DFT results

DFT (PBEsol) gives trigonal C1 N1 Nb1 V1 in P3m1, No. 156 an elastic constant C$_{13}$ of 173.8 GPa, an elastic constant C$_{33}$ of 650.7 GPa, an elastic constant C$_{44}$ of 104.5 GPa, a polarization-averaged intraband plasma energy of 4.524 eV, a free-carrier plasma energy in the ab plane of 4.495 eV and an unscreened plasma frequency along c of 4.581 eV.
DFT (PBEsol) predicts that tetragonal Mg1 Te3 Zn2 in I-4m2, No. 119 has an elastic constant C$_{13}$ of 36.95 GPa, an elastic constant C$_{33}$ of 62.86 GPa, an elastic constant C$_{44}$ of 23.51 GPa, a ν$_H$ of 0.320, a polycrystalline longitudinal sound velocity of 3.729 km s⁻¹ and an isotropic aggregate V$_S$ of 1.917 km s⁻¹.
Experiment gives Mg (P63/mmc) a C13 of 21.8 GPa (hcp), a C33 of 62 GPa (hexagonal, single crystal), a C44 of 16.32 GPa (single crystal, 300 K), a Poisson's ratio of 0.291, a longitudinal speed of sound of 5.78 km/s (polycrystal, 293 K) and a transverse speed of sound of 3.05 km/s (mean value). DFT (PBE) gives α-magnesium an elastic constant C$_{13}$ of 20.25 GPa, an elastic constant C$_{33}$ of 65.86 GPa, an elastic constant C$_{44}$ of 17.73 GPa, a ν$_H$ of 0.277, a polycrystalline longitudinal sound velocity of 5.917 km s⁻¹ and an isotropic aggregate V$_S$ of 3.288 km s⁻¹.
r2SCAN meta-GGA predicts that tetragonal Mo2 Ta1 in I4/mmm, No. 139 has an elastic constant C$_{13}$ of 158.2 GPa, an elastic constant C$_{33}$ of 429.8 GPa, an elastic constant C$_{44}$ of 100.6 GPa, a polarization-averaged intraband plasma energy of 6.941 eV, a free-carrier plasma energy in the ab plane of 7.185 eV and an unscreened plasma frequency along c of 6.425 eV.
DFT (PBEsol) gives InAlN2 in P3m1 an elastic constant C$_{13}$ of 96.05 GPa, an elastic constant C$_{33}$ of 332.6 GPa, an elastic constant C$_{44}$ of 62.10 GPa, a ν$_H$ of 0.297, an empirical Vickers hardness estimate of 11.44 GPa and a polycrystalline longitudinal sound velocity of 6.938 km s⁻¹.
DFT (PBEsol) predicts that rhombohedral B1 Ga1 P2 in R3m, No. 160 has an elastic constant C$_{13}$ of 49.92 GPa, an elastic constant C$_{33}$ of 281.8 GPa, an elastic constant C$_{44}$ of 73.52 GPa, a ν$_H$ of 0.208, an empirical Vickers hardness estimate of 12.19 GPa and a polycrystalline longitudinal sound velocity of 7.604 km s⁻¹.
Measurements on MgB2 (P6/mmm) find a Poisson's ratio of 0.183 (ceramic, resonant ultrasound spectroscopy). DFT (PBEsol) predicts that AlB2-type MgB2 in P6/mmm has an elastic constant C$_{13}$ of 43.75 GPa, an elastic constant C$_{33}$ of 261.0 GPa, an elastic constant C$_{44}$ of 78.57 GPa, a ν$_H$ of 0.179, a polycrystalline longitudinal sound velocity of 10.91 km s⁻¹ and an isotropic aggregate V$_S$ of 6.824 km s⁻¹.
DFT (PBEsol) predicts that YScN2 in P3m1 has an elastic constant C$_{13}$ of 97.13 GPa, an elastic constant C$_{33}$ of 199.5 GPa, an elastic constant C$_{44}$ of 104.4 GPa, a ν$_H$ of 0.339, a polycrystalline longitudinal sound velocity of 6.854 km s⁻¹ and an isotropic aggregate V$_S$ of 3.381 km s⁻¹.
DFT (PBEsol) gives alpha-molybdenum diboride (at a pressure of 5 GPa) an elastic constant C$_{13}$ of 265.9 GPa, an elastic constant C$_{33}$ of 431.2 GPa, an elastic constant C$_{44}$ of 175.6 GPa, a ν$_H$ of 0.278, a polycrystalline longitudinal sound velocity of 8.685 km s⁻¹ and an isotropic aggregate V$_S$ of 4.813 km s⁻¹.
r2SCAN meta-GGA predicts that NbW3 in P4/mmm has an elastic constant C$_{13}$ of 177.9 GPa, an elastic constant C$_{33}$ of 489.0 GPa, an elastic constant C$_{44}$ of 109.9 GPa, a polarization-averaged intraband plasma energy of 7.000 eV, a free-carrier plasma energy in the ab plane of 6.951 eV and an unscreened plasma frequency along c of 7.098 eV.
DFT (PBEsol) predicts that D022 VNi3 in I4/mmm has an elastic constant C$_{13}$ of 184.8 GPa, an elastic constant C$_{33}$ of 352.4 GPa, an elastic constant C$_{44}$ of 152.4 GPa, a ν$_H$ of 0.297, a polycrystalline longitudinal sound velocity of 6.691 km s⁻¹ and an isotropic aggregate V$_S$ of 3.594 km s⁻¹.
DFT (PBEsol) gives InAuPdGe in P3m1 an elastic constant C$_{13}$ of 111.5 GPa, an elastic constant C$_{33}$ of 122.1 GPa, an elastic constant C$_{44}$ of 50.40 GPa, a polarization-averaged intraband plasma energy of 6.699 eV, a free-carrier plasma energy in the ab plane of 7.220 eV and an unscreened plasma frequency along c of 5.511 eV.